| Crystal | Space group | Case | experiment | Method | Remark | Result |
|---|---|---|---|---|---|---|
| rock-salt ZnO | Fm-3m | - | ZnO (P63mc): volume 11.90 Å³/atom (298 K, diffraction) | PBEsol+D3 | - | volume 9.5 Å³/atom |
| NiAg2Cu4 | I4mm | - | - | vdW-DF-C09 | - | volume 12.7 Å³/atom |
| CdMgF4 | Cmmm | - | - | PET-MAD-S 1.6 (machine-learned potential) | - | volume 13.0 Å³/atom |
| LaMn4Zn8 | I4/mmm | lattice parameters set to LaMn4Al8 values | - | PW91 | - | theoretical band gap 0.00 eV |
| In2PN | P3m1 | - | - | MACE-MPA-0 (machine-learned potential) | - | volume 20.6 Å³/atom |
| rock salt scandium(III) nitride | - | uniaxial [110] strain of -2.4% | - | DFT (PBEsol) | - | lowest optical phonon at the zone centre (negative if imaginary) 282.2 cm⁻¹ |
| wurtzite aluminium antimonide | - | -3% biaxial strain parallel to (0001) | unstrained AlSb (sphalerite, F-43m): band gap 1.6 eV (298 K) | DFT (PBEsol) | - | theoretical band gap 0.79 eV |
| MoWS4 | C2/m | -1% biaxial strain parallel to (100) | - | PBE+D3(BJ) | - | lattice constant a 24.87 Å; lattice constant b 3.120 Å; lattice constant c 5.405 Å; density 6.620 g/cm³; mean distance to the nearest neighbour 2.396 Å; shortest distance from S to its first shell of neighbours 2.394 Å |
| fluorite-type nickel disilicide | - | uniaxial strain ∥ [001]: +2.4%, transverse dimensions constant | - | DFT-LDA | - | density of states within about 0.2 eV of the Fermi level 0.309 states/eV per atom; mean Fermi velocity 7.032 10⁵ m/s |
| epsilon-titanium(II) hydride | - | -0.5% biaxial strain parallel to (110) | unstrained TiH2 (I4/mmm): volume 7.25 Å³/atom (diffraction) | DFT-LDA | - | volume 6.8 Å³/atom |
| Ti8Si7Ge | P2/m | +2.4% uniaxial strain along [100], other dimensions held | - | AM05 | - | density of states within about 0.4 eV of the Fermi level 0.654 states/eV per atom |
| CsPbI3 (caesium lead triiodide) | Pm-3m | - | CsPbI3 (Pnma): volume 47.46 Å³/atom (295 K, diffraction) | DFT (PBEsol) | - | volume 48.6 Å³/atom |
| Pb3HfTi2O9 | P4/mmm | - | - | SevenNet-l3i5 (machine-learned potential) | without LO-TO splitting | top optical phonon 702 cm-1 |
| SnSiO4 | Cmmm | -0.5% biaxial strain parallel to (001) | - | PW91 | - | theoretical band gap 1.88 eV |
| Mg2Zn3S3Se2 | R3m | - | - | DFT-LDA | - | hole mass (harmonic mean over directions) 0.404 m_e |
| SrTiNi2As2 | R3m | - | - | PET-OMat-S (machine-learned potential) | - | energy of formation -0.67 eV/atom |
| Ba2La3Ni3Si4 | P-62m | - | - | DFT (PBE) | - | net moment 0.00 μB/atom |
| LaMn2Si2 | I4/mmm | +3% equibiaxial strain in (001), other strain components zero | unstrained LaMn2Si2 (ThCr2Si2 type, I4/mmm): saturation moment per atom 0.616 μB (powder, 4.2 K, at 20 kOe, Faraday method) | revPBE | - | net moment 0.74 μB/atom |
| CaPbHfTiO6 | I-4 | -1% biaxial strain parallel to (110) | - | DFT (PBE) | - | lattice constant c 8.062 Å; density 7.453 g/cm³; mean distance to the nearest neighbour 2.090 Å; shortest distance from O to its first shell of neighbours 1.950 Å; longest distance from O to its first shell of neighbours 2.101 Å; strain normal to the (110) plane 0.735 % |
| PbVCSn | P3m1 | at 12 GPa | - | DFT (PBE) | - | volume 18.2 Å³/atom |
| CsCdClI2 | Pmmm | +1% equibiaxial strain in (010), other strain components zero | - | HSE06@PBE | - | theoretical smallest direct gap 2.615 eV |
| CoPd3Ni2 | C2/m | uniaxial [001] strain of -3% | - | DFT (PBEsol) | - | density of states within about 0.2 eV of the Fermi level 1.230 states/eV per atom; spin polarisation near the Fermi level -75.35 %; largest spin moment on one atom 1.907 μB |
| PbSrTi2O6 | P4/mmm | - | - | SevenNet-0+D3(BJ) (machine-learned potential) | - | volume 12.1 Å³/atom |
| NbZrSi2O8 | I-4m2 | - | - | DFT (PBEsol) | - | density of states within about 0.4 eV of the Fermi level 0.240 states/eV per atom |